DFT results

AgBi2F8 (silver bismuth fluoride) in C2/m, No. 12, under an applied pressure of 10 GPa by DFT (r2SCAN) -> d_max from F to its first coordination shell 2.747 Å, ΔV/V -10.79 %
intermetallic CaLaIrZn in Amm2, No. 38 by DFT (r2SCAN) -> density of electronic states g(E) within roughly 0.2 eV on either side of the Fermi level 0.630 states/eV per atom, Fermi velocity averaged over the Fermi surface 3.687 10⁵ m/s
ordered ScSe0.2S0.8 in Immm, No. 71, uniaxial strain ε = -1.5% along [100] by DFT (r2SCAN) -> atomic volume 18.1 Å3/atom
In3GaAs3Sb in Amm2, No. 38 by DFT (r2SCAN) -> Debye temperature (elastic) 249.8 K
GaS in R-3m, -1% biaxial strain in the (10-10) plane by r²SCAN+rVV10 -> calculated VBM–CBM gap 2.00 eV [experiment: GaS (3-layer polytype, R-3m): band gap = 2.55 eV (film, room-temperature photoluminescence)]
Ru5Co3 in Im-3m by PBEsol+SOC -> density of electronic states g(E) within roughly 0.2 eV on either side of the Fermi level 2.162 states/eV per atom, largest local magnetic moment (spin contribution) 1.430 μ_B, largest absolute orbital contribution to an atom's magnetic moment 0.098 μ_B
Cs2NiBrCl5 in I4mm, No. 107, (001) plane strained biaxially by +1.2% by MS0 (remark: doubtful) -> hole effective mass mh* harmonically averaged over directions 2.123 m0
C2N2S2Se in Pnma, No. 62, under an applied pressure of 1.5 GPa by r²SCAN+D3(BJ) -> d_max from N to its first coordination shell 1.163 Å, ΔV/V -8.393 %
Cs2SnBr4I2 in I4/mmm, No. 139 by DFT (r2SCAN) -> conduction-band effective mass 0.36 m0
Ag2ZnSiO4 in Pc, No. 7, +1.5% biaxial strain in (010), no Poisson relaxation by hybrid DFT (HSE06) -> calculated direct gap Eg,dir 2.318 eV
AlIn5P6 (aluminum indium phosphide) in P31m, No. 157 by HLE16 -> conduction-band effective mass 0.13 m0
intermetallic TiWCo9Cu in R3m, No. 160, uniaxial strain ε = +1.5% along [1-100] by EAM (force field) -> atomic volume 12.1 Å3/atom
intermetallic Co2Al5 in P63/mmc, No. 194, +1.6% biaxial strain in (11-20), no Poisson relaxation by SevenNet-0 (machine-learned potential) -> total energy per atom referenced to zero strain 4.859 meV per atom, average in-plane stress (tensile positive) 3.427 GPa
intermetallic NbMoTi6 in P4/mmm, No. 123 by OFR2 (remark: doubtful: it includes the strain energy of another functional's geometry) -> enthalpy of formation 0.09 eV atom⁻¹
AcRuCoO6 (actinium ruthenium cobalt oxide) in P312, No. 149, (10-10) plane strained biaxially by -3% by DFT (r2SCAN) -> atomic volume 12.7 Å3/atom
C2H6Br5SeTa in Cmc21, at 2 GPa by PET-OMat-S+D3(BJ) (machine-learned potential) -> minimum optical phonon frequency ω_min at the Γ point (imaginary modes negative) 13.71 cm⁻¹